Computed values

Formula; Symmetry; System; Method; Remark; Result; expt.
Ag2AuSn; P3m1; at the lattice parameters of Ag2CuSn; PBEsol; doubtful; near-Fermi-level density of states (DOS, window half-width ≈ 0.2 eV) 0.291 states/eV per atom; -
lithium niobite; P63/mmc; biaxially strained by +1% in the (0001) plane; r2SCAN; -; calculated lowest direct bandgap 1.772 eV; -
aluminum niobate; P-4m2; -; LDA; -; formation enthalpy -3.1 eV per atom; -
NaLuSe2; R-3m; -; HSE06@PBE; -; calculated band gap 2.9 eV; -
ε-iron; -; -; EAM (force field); -; "Hill shear modulus 27.82 GPa; isotropic Young's modulus in the Voigt–Reuss–Hill (VRH) scheme 76.51 GPa; stiffness matrix element C11 142.8 GPa; stiffness matrix element C12 115.4 GPa; stiffness matrix element C13 48.48 GPa; stiffness matrix element C33 208.5 GPa"; "Fe (Im-3m): Young's modulus = 197 GPa (298 K); Fe (α, Im-3m): shear modulus = 80 GPa (298 K)"
LaYO3; P3m1; +1% biaxial strain in the (0001) plane; PBEsol; -; calculated lowest direct bandgap 4.288 eV; -
titanium orthosilicate; P2; -; rigid-ion Morse (force field); -; "Hill shear modulus 23.65 GPa; isotropic Young's modulus in the Voigt–Reuss–Hill (VRH) scheme 49.73 GPa; Poisson's ratio from the Hill-averaged bulk and shear moduli 0.052; v_L (polycrystal) 4.479 km/s; transverse acoustic velocity v_T in polycrystalline form 3.080 km/s; θ_D^el 400.1 K"; -
HfO4V; I-4m2; AFM, alternating (001) planes; PBEsol; doubtful; near-Fermi-level density of states (DOS, window half-width ≈ 0.4 eV) 0.454 states/eV per atom; -
ordered PbHf0.5Ti0.5O3; P4/mmm; -; PBE0; -; calculated lowest direct bandgap 4.095 eV; -
HfO4Sn; Cmmm; -; PBEsol; -; formation enthalpy -2.7 eV per atom; -
Al2N7Sc5; C2/m; (001) biaxial strain, ε_∥ = -1.5%, ε_⊥ = 0; PBEsol; -; calculated lowest direct bandgap 1.164 eV; -
ordered Ge2.5Si0.5N4; I-4; -; PBEsol; -; B_0 205 GPa; -
Al3As2Sb; I-4m2; biaxially strained by +1% in the (001) plane; B3LYP; -; calculated lowest direct bandgap 2.395 eV; -
Pt2SSe3; P3m1; -; r2SCAN; doubtful; near-Fermi-level density of states (DOS, window half-width ≈ 0.2 eV) 0.152 states/eV per atom; -
PtAgCu2; P4/mmm; -; PET-OMAD-S (machine-learned potential); without LO-TO splitting; ω_max(Γ) 231 cm^-1; -
Sr2ZrVO6; P4/mmm; +1.5% biaxial strain in the (001) plane; PBEsol; -; "DOS at the Fermi level 0.266 states/eV per atom; spin polarisation near the Fermi level 99.98 %; maximum spin magnetic moment on a single atom 0.926 μB"; -
Ga4Al2N3As3; P3m1; -3% biaxial strain in the (0001) plane; r2SCAN; -; "cell parameter a 3.491 angstrom; c-axis lattice parameter 17.85 angstrom; crystal density 5.287 g/cm³; mean nearest-neighbor separation 2.087 angstrom; shortest center-to-vertex distance in the Ga coordination polyhedron 1.952 angstrom; longest Ga–X distance (X = first-shell neighbor) 2.398 angstrom"; -
ordered Sn0.375Si0.625; Cmm2; uniaxial [100] strain of -1%; PBEsol; -; "energy relative to the unstrained structure 0.901 meV per atom; applied uniaxial stress (σ > 0 for tension) -0.997 GPa"; -
ordered GaTe0.25Se0.25S0.5; P3m1; -; r2SCAN+D3(BJ); -; V/N 24 Å³ per atom; -
B8LaThW2; Amm2; biaxially strained by -1.5% in the (001) plane; r2SCAN; -; V/N 11 Å³ per atom; -
SnZr3; Fm-3m; uniaxial [111] strain of +1.5%; PBEsol; -; V/N 21 Å³ per atom; unstrained SnZr3 (Pm-3n): volume = 22.31 Å³/atom (diffraction)
BSb; -; sheet; r2SCAN; without LO-TO splitting; ω_max(Γ) 724 cm^-1; -
In4TeSeS2; -; sheet, +2% uniaxial strain in its plane, at right angles to a shortest lattice vector; HSE06@PBE; -; calculated lowest direct bandgap 1.966 eV; -
NbO5Ta; Immm; -; HSE06; -; calculated lowest direct bandgap 3.391 eV; -